First-principles data

rhombohedral FeCl2F6 (space group R-3), P = 1.5 GPa | rev-vdW-DF2 | net spin moment 0.22 Bohr magnetons per atom
K2MgBr2Cl2 (space group I4/mmm) | r2SCAN meta-GGA | directionally averaged hole effective mass (harmonic mean) 1.820 m_0
rhombohedral In2Al3P2Sb3 (space group R3m) | r2SCAN meta-GGA | cell parameter a 4.280 Å | lattice parameter c 52.65 Å | density ρ 4.400 g/cc | mean nearest-neighbour distance 2.571 Å
trigonal TiSn2NbS8 (space group P3m1) | rVV10 | stiffness matrix element C33 41.15 GPa | stiffness matrix element C44 10.34 GPa | Poisson's ratio ν_H in the Hill approximation 0.253
Nb2RuIrO8 (space group Imm2) | MACE-MPA-0 (machine-learned potential) | V/N 11.6 Å3/atom
SrLa2RuO6 (space group R-3) | GGA-PBEsol | V/N 14.5 Å3/atom
MgRhCo2C (space group P4/mmm) | DFT-LDA (remark: doubtful: it includes the strain energy of another functional's geometry) | formation energy -0.16 eV/atom
rhombohedral Rb2K2ZnP2 (space group R-3m) | GGA-PBEsol | CBM effective mass 0.26 m_0
triclinic TaMo4Se10 (space group P1), P = 1.5 GPa | GFN1-xTB (tight binding) | density of electronic states g(E) within roughly 0.4 eV on either side of the Fermi level 0.604 states/eV per atom
α-sodium carbonate | evGW@r2SCAN | calculated energy band gap 7.25 eV
rhombohedral CuScSeTe (space group R3m) | PET-OMat-S+D3(BJ) (machine-learned potential) | formation energy -0.70 eV/atom
tetragonal CHN (space group I4mm), P = 2 GPa | r2SCAN+D3(BJ) | E_onset (α = 10 μm⁻¹) 6.622 eV | 589 nm reflectivity 6.795 % | refractive index at 589 nm 1.705 | extinction coefficient at 589 nm 0.000 | refractive index at 193 nm 2.320 | extinction coefficient at 193 nm 0.015
tetragonal Ir5Pd (space group P4/mmm) | r2SCAN+rVV10 | density of electronic states g(E) within roughly 0.2 eV on either side of the Fermi level 1.003 states/eV per atom
tetragonal CaPt3B (space group P4mm) | PET-OMat-S (machine-learned potential) (remark: without LO-TO splitting) | highest-frequency Γ mode without LO–TO splitting 602 cm-1
triclinic C18H16Cl2N4O2Te2 (space group P-1) | HSE06+D3 | calculated energy band gap 2.34 eV
rhombohedral LiFeF6 (space group R-3) | vdW-DF-cx | largest on-site spin moment 2.298 Bohr magnetons
wurtzite copper hydride, (0001) plane strained biaxially by +1.2% | GGA-PBEsol | V/N 7.9 Å3/atom; vs lab value: unstrained CuH (P63mc): volume = 8.36 Å³/atom (diffraction)
orthorhombic Ce2PdPt5Al4 (space group Cmmm) | PET-OMat-S (machine-learned potential) | formation energy -1.01 eV/atom
rhombohedral PtNi2Ge4 (space group R-3m) | r2SCAN+rVV10 | V/N 15.1 Å3/atom
monoclinic Zr6CN5 (space group C2/m), +2% [010] uniaxial strain | r2SCAN meta-GGA | maximum distance from Zr to its first-shell neighbors 2.354 Å | mean transverse normal strain -0.479 %
monoclinic XeC2O4F2 (space group C2/m) | SCAN+rVV10 | V/N 16.1 Å3/atom
cubic Ge7Si (space group P-43m) | r2SCAN meta-GGA | formation energy 0.01 eV/atom
rhombohedral Ba3Sn2GeF18 (space group R32) | GW (G0W0@r2SCAN) | E_onset (α = 10 μm⁻¹) 10.69 eV | 589 nm reflectivity 2.387 % | refractive index at 589 nm 1.365 | extinction coefficient at 589 nm 0.000 | refractive index at 193 nm 1.412 | extinction coefficient at 193 nm 0.000
Cs4BiAsO5 (space group Cm), on the lattice of Cs4BiSbO5 | r2SCAN meta-GGA | E_onset (α = 10 μm⁻¹) 3.020 eV | 589 nm reflectivity 10.31 % | refractive index at 589 nm 1.946 | extinction coefficient at 589 nm 0.000 | refractive index at 193 nm 1.846 | extinction coefficient at 193 nm 0.773